First-principles data

* BaMgZrSe4 (barium magnesium zirconium selenide) in P4/nbm, +2.4% equibiaxial strain in (001): GGA-PBEsol (remark: without LO-TO splitting) top optical phonon 333 cm⁻¹
* Au2Br3Cl in Pm: rVV10 (remark: without LO-TO splitting) top optical phonon 214 cm⁻¹
* Li2In2TeSe3 in C2: HSE06 (remark: without LO-TO splitting) top optical phonon 332 cm⁻¹
* chalcopyrite cadmium germanium arsenide in I-42d: MACE-MPA-0+D3(BJ) (machine-learned potential) (remark: without LO-TO splitting) top optical phonon 251 cm⁻¹ [expt.: highest zone-centre phonon 273.7 cm⁻¹ (room-temperature micro-Raman)]
* MgCd2S2Te in P3m1, +1.5% biaxial strain in the (0001) plane: r²SCAN (remark: without LO-TO splitting) top optical phonon 299 cm⁻¹
* Hf2TiSe6 (hafnium titanium selenide) in P-3m1, in the Hf2TiS6 lattice: r2SCAN+D3(BJ) (remark: without LO-TO splitting) top optical phonon 318 cm⁻¹
* Ag2InGaTe4 (silver indium gallium telluride) in I-42m: r²SCAN (remark: without LO-TO splitting) top optical phonon 208 cm⁻¹
* EuMn2Sb2 (europium manganese antimonide) in P-3m1: PET-OMat-S (machine-learned potential) (remark: not the ground state; without LO-TO splitting) top optical phonon 183 cm⁻¹